N₇Nb₈O₉ (space group Pmm2) / r²SCAN / E_form: -2.02 eV/atom
CdCu₂O₄ (space group I4₁/a) / r2SCAN+U+rVV10 / volume: 10.5 Å³/atom
Hf₃Os₈Sn₂Ti₃ (space group Pm-3m), (210) face / r2SCAN+rVV10 / surface energy γ: 3.20 J/m2
Mg₄Se₃Te (space group P-43m) / DD-r2SCANH with spin-orbit coupling / DD-r²SCANH direct–fundamental gap difference E_g,dir − E_g: 0.00 eV
Cu₄Ga₂Ni₂Zn₅ (space group R-3m) / r²SCAN / magnetic moment per atom: 0.00 μ_B/atom
pyrochlore calcium pyrotantalate / r²SCAN / orientationally averaged coefficient of linear thermal expansion α_L at 300 K from fully quasiharmonic r²SCAN calculations: 7.3 10⁻⁶/K / r²SCAN fraction of the positive part of CTE(300 K) compensated by modes with γ_i < 0: 1 %
CaSe₂Tl₂ (space group R-3m), hydrogen in an interstitial position / r2SCAN+rVV10, against HSE06's band edges / donor ionization energy ΔE_D from the conduction band edge: 1.13 eV / acceptor level above the VBM: 0.19 eV / ionisation energy of the defect's deepest level with respect to the closer band edge: 0.19 eV / formation energy of H_i⁺ at the VBM: 1.77 eV
CuN₃Zr₂ (space group R-3m) / r²SCAN / E_form: -1.37 eV/atom
CaSnF6 (space group R-3), (01-12) surface, against: Si / r²SCAN / semilocal IP: 10.64 eV / depth of the conduction band minimum below the vacuum level in semilocal DFT: 3.97 eV
Co₂₄Mn₅ (space group I-43m), (110) face / r²SCAN / r2SCAN-calculated adsorption energy E_ads for H₂O: -0.68 eV / r2SCAN-calculated adsorption energy E_ads for NH₃: -0.96 eV / r²SCAN relative adsorption energy ΔΔE_ads(H₂O − NH₃): 0.28 eV
I₄K₆Pd (space group R-3c) / HSE06 / computed direct gap E_g^dir: 1.74 eV / computed energy gap including spin-orbit interaction: 1.73 eV
Al₂Ni₁₀Y₅ (space group Imm2) / r²SCAN / D_calc: 6.57 g/cm^3 / formation energy with respect to competing phases: 55 meV/atom / cohesion energy: 4.78 eV/atom / electronic DOS g(E_F): 0.63 per eV per atom
HfOs (space group Cmcm) / r²SCAN / volume: 17.7 Å³/atom [observed: HfOs (Pm-3m): volume 16.99 Å³/atom (diffraction)]
Al₁₁AuTi₄ (space group I4/mmm), (211) face / r²SCAN / surface energy γ: 1.67 J/m2
CuHgTi₂ (space group P4/nmm) / r²SCAN / D_calc: 9.06 g/cm^3 / formation energy with respect to competing phases: 31 meV/atom / cohesion energy: 3.53 eV/atom / electronic DOS g(E_F): 0.43 per eV per atom
ScTi5N4 (space group C2/m) / r²SCAN / B_0: 196 GPa
Ta2VRe3 (space group P63/mmc) / r²SCAN / elastic shear modulus: 78 GPa / E: 215 GPa
KRh₁₄Te₂ (space group P4/mmm) / r2SCAN+rVV10 / volume: 16.7 Å³/atom
FeNi₃P₁₀Si₂ (space group P-1), (1-11) face, ISPIN = 1 / r²SCAN / surface energy γ: 1.05 J/m2
CoNi₁₆O₃₂Si₇ (space group P-43m) / r2SCAN+U / D_calc: 5.38 g/cm^3 / formation energy with respect to competing phases: 4 meV/atom
BaBeS2 (space group I-42d) / HSEsol / magnetic moment per atom: 0.00 μ_B/atom
HfInO₅Sc (space group Pnma) / HSE06 / computed direct gap E_g^dir: 4.03 eV / computed energy gap including spin-orbit interaction: 4.01 eV / D_calc: 6.96 g/cm^3 / formation energy with respect to competing phases: 153 meV/atom
S₅TeW₃ (space group P31m), (0001) face / r²SCAN / surface energy γ: 0.05 J/m2
H₇NaRh₂ (space group Cmmm), (010) face / r²SCAN / surface energy γ: 0.61 J/m2
InNaTe₂ (space group I4/mcm), (110) face / r2SCAN+rVV10 / VBM depth below vacuum: 4.29 eV
La2TiO5 (space group P21/c), (100) surface, slab: large / the study of adsorption in HSE06 (starting from r2SCAN's structures) / adsorption energy E_ads of OH calculated with the HSE06 hybrid functional: 1.65 eV
CdBeS2 (space group I-42d), (110) surface / r2SCAN+rVV10 / surface energy γ: 0.69 J/m2
calcite-type aluminum orthoborate / HSE06 / volume: 7.9 Å³/atom [observed: volume 7.91 Å³/atom (diffraction)]
CaPd3 (space group P63/mmc) / r²SCAN / computed E_gap: 0.00 eV
N₂PtTh₂ (space group P-3m1) / HSE06 / computed direct gap E_g^dir: 1.15 eV / computed energy gap including spin-orbit interaction: 0.91 eV
FO₄SeV (space group P2₁) / the RPA on parting layers (on PBEsol's orbitals, with r2SCAN+rVV10's spacing and relaxation) / exfoliation energy in the random phase approximation: 24.9 meV/Å²
Be₄NiPd₃ (space group P4/mmm), neutral vacant nickel site, Ni-rich growth conditions / r²SCAN / E_form: 1.62 eV